Computed values

## RuIr (P-6m2)
SevenNet-l3i5 (machine-learned potential) results
remark: without LO-TO splitting
highest-frequency Γ mode without LO–TO splitting: 196 cm-1

## beta-cristobalite SiO2 (I-42d), +0.5% isotropic strain within the (001) plane
GW (G₀W₀@PBE) results
calculated electronic band gap: 8.82 eV
expt.: unstrained SiO2 (amorphous, fused silica): band gap 8.9 eV

## CoMnSb2As2 (Pm), at a pressure of 16 GPa
DFT-PBE results
V/N: 16.2 Å³/atom

## LiFeAs (P4/nmm)
DFT-PBEsol results
V/N: 14.2 Å³/atom
expt.: volume 14.94 Å³/atom (100 K, diffraction)

## TlGaSSe (P3m1)
PBE+D3(BJ) results
V/N: 26.0 Å³/atom

## SnGeSe2 (R-3m), -0.75% uniaxial strain along [1-100]
DFT-PBE results
V/N: 25.1 Å³/atom

## MoV3O8 (Cm), at 9 GPa
vdW-DF-C09 results
V/N: 10.8 Å³/atom

## ZrTi3TaN5 (I4mm)
DFT (r2SCAN) results
calculated electronic band gap: 0.00 eV